Simulation summary

Q: What does DFT (r2SCAN) give for CsPbBr3 (I4/mcm) (remark: without LO-TO splitting)?
A: The maximum zone-center phonon frequency (no LO-TO splitting) is 156 cm⁻¹.

Q: What does DFT-PBEsol give for ZrNbMoCu (No. 216)?
A: The lowest Γ-point phonon frequency excluding acoustic modes (imaginary reported as negative) is 157.0 cm⁻¹, the e-ph coupling constant is 0.551 and the electron MFP at 300 K is 3.647 nm.

Q: What does DFT (r2SCAN) give for Zn₄HgS₅ (No. 160)?
A: The effective mass of electrons is 0.18 m_0.

Task: estimate the Hartree-Fock result for In4AlN5 (I-4m2).
Answer: calculated VBM–CBM gap 7.91 eV

Task: estimate the MACE-MPA-0 (machine-learned potential) result for CsAgLi2Sn2S4 (Cm).
Answer: E_f -0.71 eV atom⁻¹

Q: What does DFT-PBEsol give for Sr₄CdHgAs₄ (No. 8) ((001)-plane biaxial strain: -0.5%)?
A: The average volume per atom is 27.8 Å³ per atom.

Task: estimate the DFT-PBEsol result for Ni5SiAs (P4/mmm) (remark: without LO-TO splitting).
Answer: maximum zone-center phonon frequency (no LO-TO splitting) 328 cm⁻¹

Q: What does DFT-PBEsol give for Ta₄Nb₄Ni₃Pd (No. 107)?
A: The ρ_calc is 12.27 g/cm^3, the mean distance to the closest neighbouring atom is 2.666 Å, the unit cell dimension a is 4.547 Å, the c lattice constant is 18.05 Å, the mean separation ⟨d⟩ between palladium and its 14 closest neighbors is 2.847 Å and the mean separation ⟨d⟩ between nickel and its 14 closest neighbors is 2.834 Å.

Q: What does PBE0-1/3 give for AlB2N3 (I-4m2)?
A: The calculated VBM–CBM gap is 6.05 eV.

Q: What does DFT-PBEsol give for PdAg₃ (No. 221)?
A: The e-ph coupling constant is 0.095 and the electron MFP at 300 K is 51.59 nm.

Q: What does hybrid DFT (HSE06) give for In₄As₂PSb (No. 82)?
A: The calculated VBM–CBM gap is 0.44 eV.

Q: What does DFT (r2SCAN) give for SnPbGe₂ (No. 26) ((001) biaxial strain, ε∥ = +1.6%, ε⊥ = 0)?
A: The D(E) averaged from about 0.2 eV below to about 0.2 eV above EF is 0.069 states/eV per atom, the strain energy per atom is 5.641 meV atom⁻¹ and the mean in-plane stress (negative in compression) is 1.811 GPa.

Experimentally, CdP2 (P43212) has a band gap of 2.02 eV (single crystal, 293 K).
Task: estimate the HSE12+SOC result for beta-CdP₂.
Answer: calculated minimum direct energy gap 2.562 eV

Q: What does DFT (r2SCAN) give for RuAu5 (Cmmm)?
A: The average volume per atom is 17.1 Å³ per atom.

Task: estimate the PBEsol+D3(BJ) result for Mg3ZnO4 (C2/m) (+0.8% biaxial strain in the (010) plane).
Answer: calculated minimum direct energy gap 3.559 eV

Q: What does rVV10 give for MnC₂N₂SeS (No. 8) (remark: not the ground state; doubtful)?
A: The effective mass of electrons is 1.43 m_0.

Task: estimate the DFT-PBEsol result for ZrNb₂Si₆ (No. 21).
Answer: calculated VBM–CBM gap 0.00 eV

Q: What does LDA (VWN) give for AuZn (No. 129)?
A: The D(E) averaged from about 0.4 eV below to about 0.4 eV above EF is 0.322 states/eV per atom.

Q: What does hybrid DFT (HSE06) give for Sr2AlNbO6 (Fm-3m) (+1% biaxial strain in the (110) plane)?
A: The calculated VBM–CBM gap is 4.42 eV.

Q: What does DFT (r2SCAN) give for Cd₆ZnSe₃Te₄ (No. 160)?
A: The calculated VBM–CBM gap is 0.67 eV.

Task: estimate the DFT (r2SCAN) result for MgS (P63/mmc) (on the lattice of MgSe).
Answer: mean distance to the closest neighbouring atom 2.735 Å and average of the 6 shortest interatomic distances from the S site 2.735 Å

Q: What does DFT (LDA) give for PtNiGeSi (No. 25) (at 5 gigapascals)?
A: The D(E) averaged from about 0.2 eV below to about 0.2 eV above EF is 0.230 states/eV per atom and the average vF is 6.520 10⁵ m/s.

Task: estimate the DFT-PBEsol result for Ni2PtAl3 (Cmmm).
Answer: E_f -0.76 eV atom⁻¹

Task: estimate the PET-OMat-S (machine-learned potential) result for BaLuPd₂P₂ (No. 164).
Answer: Hill-averaged shear modulus GH 31.18 GPa, E_VRH 83.55 GPa, elastic modulus C11 151.1 GPa, elastic modulus C12 96.51 GPa, elastic modulus C13 52.02 GPa and elastic modulus C33 108.9 GPa